Computed values

With DFT (r2SCAN), we obtain for AlZr6N4 [Cmcm] a bulk elastic modulus of 189 GPa.
Calculations on Cl_{i} in Al4SnO7 [Pmn21] with the study of a defect (r2SCAN, against HSE06's band edges) yield an energy of formation of the defect with the Fermi energy at the gap centre, in the growth limit that favours it of 2.68 eV and an interstitial formation energy at mid-gap (elemental reference) of 0.97 eV.
Calculations on Hf2HgN [Cmcm] with DFT (r2SCAN) yield a bulk elastic modulus of 160 GPa.
Calculations on Y6Bi17MoO36 [P1] with DFT (r2SCAN) yield a mean atomic volume of 17.2 A^3/atom.
Calculations on Ba4Ir6O19 [I23] with DFT (r2SCAN) yield a calculated band gap of 0.00 eV.
With DFT (r2SCAN), we obtain for the (118) face of Pt7CdGe2 [I4/mmm] a surface formation energy of 1.38 J m⁻².
Calculations on the (211) face of Ca8ZrTi7O24 [I4/m] with DFT (r2SCAN) yield a surface formation energy of 1.20 J m⁻².
With r2SCAN+U, we obtain for Zr9VO20 [P1] a bandgap calculated with spin–orbit coupling (SOC) of 1.51 eV.
With DFT (r2SCAN), we obtain for Ta2Te [P21/m] a mean atomic volume of 20.6 A^3/atom.
Calculations on SrAu2F8 [I422] with DFT (r2SCAN) yield a density ρ of 5.78 g/cm3, a formation energy with respect to competing phases of 7 meV per atom and an E_coh per atom of 3.50 eV/atom.
Calculations on HfMo2O8 [P-31c] with r2SCAN+U yield a density ρ of 4.66 g/cm3 and a formation energy with respect to competing phases of -7 meV per atom.
With DFT-PBEsol, we obtain for the (20-21) surface of NiAs-type TiAs [P63/mmc] an E_vac − EF of 3.89 eV.
With RPBE, we obtain for the (211) face of A15 Ti3Pd an energy of hydrogen adsorption with the revised Perdew–Burke–Ernzerhof (RPBE) functional of -0.98 eV.
With DFT-PBEsol, we obtain for MoCr7 [R-3m] a modulus of rigidity (G) of 126 GPa and a tensile modulus of 329 GPa.
Calculations on Ti2Rh5Ga [Pbam] with DFT (r2SCAN) yield a density ρ of 10.11 g/cm3, a formation energy with respect to competing phases of -31 meV per atom, an E_coh per atom of 5.77 eV/atom and a density of states at the Fermi level of 0.56 per eV per atom.
With DFT (r2SCAN), we obtain for Sc5Sb4Se [R-3m] a mean atomic volume of 24.4 A^3/atom.
Calculations on tin dissolved at low concentration in Zr2TiC3 [P-3m1] with DFT-PBEsol yield a ΔH_sol(Sn) of 3.63 eV, an enthalpy of solution of Sn at saturation of 3.77 eV and a change in crystal volume on incorporating a single tin impurity of 18.6 Å^3.
Calculations on Hf16C5N3 [R-3m] with DFT (r2SCAN) yield a calculated band gap of 0.00 eV.
In the lab, K2HgSnSe4 (I-42m) shows a volume of 28.27 Å³/atom (diffraction). Calculations on K2HgSnSe4 [I-42m] with r2SCAN+rVV10 yield a mean atomic volume of 28.0 A^3/atom.
Calculations on Dy3TaO7 [C2221] with DFT (r2SCAN) yield a density ρ of 8.89 g/cm3 and a formation energy with respect to competing phases of -11 meV per atom.
With DFT (r2SCAN), we obtain for Sc2MgGa2 [P4/mbm] a Wulff shape elongation of 1, a flatness of the equilibrium crystal habit of 1.02, a Wulff area ratio A_{hkl}/A_total for the dominant form of 48 %, a mean surface energy of the equilibrium morphology of 1.306 J m⁻², a formation energy of a 5 nm nanoparticle of -0.366 eV/atom and an equilibrium crystal shape (ECS) sphericity Ψ of 0.95.
With DFT (r2SCAN), we obtain for MgInF5 [C2/c] a CO adsorption energy with the functional used in this calculation of -0.346 eV and an internal bond length r of CO(ads) of 1.122 Å.
As measured, GeO2 (P42/mnm) has a bulk modulus of 258.85 GPa (rutile, 293 K, adiabatic, Hill average of single-crystal constants, ultrasonic pulse), a shear modulus of 150.9 GPa (rutile, 293 K, Hill average of single-crystal elastic constants, ultrasonic pulse) and a Young's modulus of 378 GPa (tetragonal). Calculations on rutile germanium dioxide with hybrid DFT (HSE06) yield a B (HSE06) of 253 GPa, an elastic shear modulus μ at the HSE06 level of 151 GPa and a Young's modulus calculated with HSE06 of 377 GPa.
Calculations on the (111) surface of Sc2OsPt [Fm-3m] with DFT (r2SCAN) yield an E_vac − EF of 3.70 eV.
Calculations on Ba24YSc23O60 [Pm] with DFT (r2SCAN) yield a mean atomic volume of 15.7 A^3/atom.
With r2SCAN+rVV10, we obtain for the (001) surface of marcasite-type OsP2 [Pnnm] a surface formation energy of 2.37 J m⁻².
With DFT (r2SCAN), we obtain for copper germanium telluride (Cu2GeTe3) [Imm2] a bulk elastic modulus of 55 GPa.
Calculations on Zr2TcFe3 [P63/mmc] with DFT (r2SCAN) yield a net magnetization of 0.00 μB per atom.
Calculations on the (110) face of AgBSe2 [I-42d] with DFT (r2SCAN) yield an ionization potential of 5.57 eV.
Calculations on the (10-11) face of Cu2FeSn3S8 [R-3m] with the study of adsorption in HSE06+D4 (starting from r2SCAN+rVV10's structures) yield an adsorption energy E_ads of CO calculated using HSE06 with the D4 dispersion correction of -0.58 eV.
As measured, MnNi3 (Pm-3m) has a saturation moment per atom of 1.02 μB (atomically ordered). With OFR2, we obtain for L12 MnNi3 a net magnetization of 1.26 μB per atom.
With r2SCAN+rVV10, we obtain for the (001) surface of Pb2MoO5 [C2/m] a surface formation energy of 0.52 J m⁻².